1. In₅NP₄ (space group R3m, no. 160), +3% uniaxial strain along [0001]: GFN1-xTB (tight binding) V/N 25.1 Å^3/atom
2. bulk Janus 3R-MoSSe, at 6 GPa: LDA V/N 16.6 Å^3/atom
3. Ga3AlNSb3 (space group Cm): PBEsol V/N 23.3 Å^3/atom
4. LaY₃Sb₂Se₂ (space group Pm, no. 6): vdW-DF-cx V/N 27.4 Å^3/atom
5. NbAs2 (space group C2/m), +3% biaxial strain in the (100) plane: N12 V/N 17.9 Å^3/atom; vs measured: unstrained NbAs2 (C2/m): volume = 18.01 Å³/atom (295 K, diffraction)
6. Lu2C3N6 (space group R32), +1.5% biaxial strain in the (10-10) plane: AM05 V/N 15.3 Å^3/atom; vs measured: unstrained Lu2C3N6 (R32): volume = 15.16 Å³/atom (293 K, diffraction)
7. Ir2Si (space group Fm-3m): MACE-MPA-0 (machine-learned potential) V/N 15.1 Å^3/atom
8. 2H-vanadium(IV) sulfide: r2SCAN+D3(BJ) V/N 17.5 Å^3/atom
9. Cu₄AlGaS₆ (space group Cm, no. 8), +1.2% biaxial strain in the (001) plane: r2SCAN+D4 V/N 18.2 Å^3/atom
10. InGa₂BAs₃P (space group Cm, no. 8): HSE06 V/N 21.0 Å^3/atom
11. PbMgC₂O₆ (space group R3̄, no. 148): HSE06 V/N 11.8 Å^3/atom
12. KSe₈ (space group I4̄m2, no. 119): HSE06 V/N 37.2 Å^3/atom
13. Rb₂LiIrI₆ (space group P3̄m1, no. 164), at 1 GPa: OFR2 V/N 34.3 Å^3/atom
14. In2TlAl2Sb5 (space group Imm2), at 6 GPa: r2SCAN+D3(BJ) V/N 29.5 Å^3/atom
15. ordered GaP₀.₆Sb₀.₄ (space group R3m, no. 160), +2% biaxial strain in the (11-20) plane: HSE06 V/N 24.4 Å^3/atom
16. Rh3Sn (space group I4/mmm): PBEsol V/N 14.9 Å^3/atom